First-principles data

## RbCdClBr2 (space group P21/m), -1.5% biaxial strain in the (001) plane
TASK results
calculated minimum direct band gap: 4.979 eV

## 2H-SnS2 (space group P-3m1), +1.6% biaxial strain in (10-10), no Poisson relaxation
HSE06+D3 results
calculated minimum direct band gap: 2.783 eV
strain energy: 2.623 meV per atom
half-trace of the in-plane stress tensor (compression negative): 1.181 GPa
lab value: unstrained SnS2 (P-3m1): smallest direct gap = 2.88 eV (optical measurement)

## TaV3P2 (space group I4mm)
HSE12s results
calculated band gap: 0.00 eV

## MgPb4S4Se (space group C2/m)
DFT (LDA) results
volume per atom: 23.7 Å³ per atom

## GaSb (space group P4_2/mnm)
GLLB-SC results
calculated minimum direct band gap: 0.273 eV
lab value: GaSb (F-43m): band gap = 0.8 eV (80 K, optical absorption edge)

## CuGeSbTe (space group R3m), [0001], [11-20] shear strain component = +2.4%
r2SCAN+SOC results
electronic density of states near the Fermi level (within about 0.2 eV): 0.176 states/eV per atom
mean Fermi speed: 4.746 10⁵ m/s

## double perovskite Ba2YSbO6
r2SCAN+D3(BJ) results
remark: without LO-TO splitting
ω_max(Γ): 770 cm⁻¹

## Hf3ZrTa2Nb2Ge4 (space group C2)
SevenNet-l3i5 (machine-learned potential) results
bulk modulus K: 147 GPa

## TiV2TaC4 (space group R3m)
SOGGA11 results
volume per atom: 10.1 Å³ per atom

## SrAg5Cd (space group I-4m2)
DFT-r2SCAN results
E_f: -0.17 eV per atom

## CsRb3Sr2Ca2As4 (space group Fmm2), 1.5 GPa
DFT-PBEsol results
volume per atom: 34.3 Å³ per atom

## Ti2Pd3 (space group C2/m)
DFT-HSE06 results
remark: doubtful: it relaxed to a cell whose proportions differ from the given one's by over 8%
volume per atom: 15.2 Å³ per atom
lab value: Ti2Pd3 (Cmcm): volume = 15.33 Å³/atom (diffraction)

## MgHg3O4 (space group P-43m)
AM05 results
electronic density of states near the Fermi level (within about 0.2 eV): 0.239 states/eV per atom

## Re2CoSn3 (space group Cmmm), same cell size and shape as Mn2CoSn3
DFT-r2SCAN results
remark: doubtful: the cells may be in different spin or electronic states, so their differences needn't come from the stated change
electronic density of states near the Fermi level (within about 0.2 eV): 0.727 states/eV per atom

## NaNiO2 (space group P2_1/c)
DFT-HSE06 results
net spin moment: 0.25 μ_B/atom

## LaY3In4O12 (space group Pm)
SevenNet-0 (machine-learned potential) results
bulk modulus K: 139 GPa